Computed values

Sr4Ta2O9 in P-3c1, #165, vacant O site by r²SCAN, against HSE06's band edges → O vacancy donor level below the CBM 1.77 eV, depth of the defect's deepest level from the nearer band edge 2.64 eV, acceptor ionization energy 5.24 eV
NiRhAs in P4/nmm, #129, (111) surface plane by PET-MAD, on structures that it relaxed and DFT didn't (remark: on (111), next to Ni and Rh) → dissociative adsorption barrier of gas-phase N2 (MLIP, on MLIP-relaxed structures) 3.26 eV, dissociation barrier of adsorbed N2 (MLIP, on MLIP-relaxed structures) 3.57 eV, E_TS for N2 dissociation (relaxed and evaluated with an ML potential) 3.26 eV, MLIP energy of adjacent coadsorbed N2 fragments (MLIP-relaxed structures) 2.85 eV
DyAuGe in P63mc, #186 by DFT-r2SCAN (remark: 4f moments left out) → magnetic moment per atom 0.0 μB per atom
K2NiF4-type Rb2ZnF4 in I4/mmm, #139 by r²SCAN+rVV10 → theoretical bandgap energy 5.1 eV
InSbO3 in Pna21 by DFT-r2SCAN → volumetric mass density 6.83 g cm⁻³, formation energy ΔE_cp relative to the most competing phases 99 meV/atom, E_coh per atom 4.22 eV/atom
ThTiGe3 in P63/mmc, #194, (20-21) surface plane by DFT-r2SCAN → specific surface energy 1.2 J m-2
PbTcO3 in Fd-3m by DFT-r2SCAN → incompressibility 162 GPa
Bi2Ge3O9 in P63/m, #176, Zn substitutional on Ge by r²SCAN, against HSE06's band edges → donor level below the CBM 3.81 eV, depth of the defect's deepest level from the nearer band edge 1.52 eV
zircon-type ScVO4, neutral vacant O site by r²SCAN with the RPA's correction → RPA-corrected E_f(V_O) 5.19 eV
BaSc2F8 in C2, #5 by r²SCAN+rVV10 → average volume per atom 15 Å^3/atom
Ca2AgZn3 in Cm by DFT-r2SCAN → volumetric mass density 5.02 g cm⁻³, formation energy ΔE_cp relative to the most competing phases 0 meV/atom, E_coh per atom 2.22 eV/atom, electronic density of states at the Fermi level N(E_F) 0.55 per eV per atom
InHf3N2 in P63/mmc, #194 by DFT-r2SCAN → surface energy of the most stable facet and termination in the N-rich limit 1.51 J m-2, work function Φ for the most stable facet and termination at the N-rich limit 4.23 eV
SmVO4 in I41/amd, (100) surface by DFT-r2SCAN → specific surface energy 0.6 J m-2
Cr3MnGa2 in P4/mmm, #123 by DFT-r2SCAN → maximum local magnetic moment 3.54 μ_B, spontaneous magnetization 0.97 T, magnitude of the spin polarisation of the Fermi-level density of states 23 %
BiAuO2 in P21/m, #11 by DFT-HSE06 (remark: with spin-orbit coupling) → formation energy ΔE_cp relative to the most competing phases 43 meV/atom
HoPO4 in I41/amd, (100) surface by DFT-r2SCAN (remark: 4f levels left out) → IP 7.6 eV
Ge3P4 in P-43m, (100) surface by DFT-r2SCAN → IP 5.2 eV
GdIr2Ga2 in P4/nmm by DFT-r2SCAN → heat of formation -0.8 eV/atom
La4AuBr5 in C2/m by r²SCAN+rVV10 → incompressibility 21 GPa
GeSi7 in P-43m, (100) surface by RPBE (remark: on (100), next to Si) → RPBE energy of H2 fragments coadsorbed on neighboring sites -1.68 eV
Cu2SiS3 in Cmc21, #36 by r²SCAN+rVV10 → magnetic moment per atom 0.0 μB per atom
Na6Hf2O7 in P-1, #2 by r²SCAN+rVV10 → magnetic moment per atom 0.0 μB per atom
DyCu4Ag in F-43m, #216 by DFT-r2SCAN → incompressibility 121 GPa
chalcopyrite CdGeP2 by r²SCAN+rVV10 → average volume per atom 22 Å^3/atom; vs observed: volume = 22.15 Å³/atom (diffraction)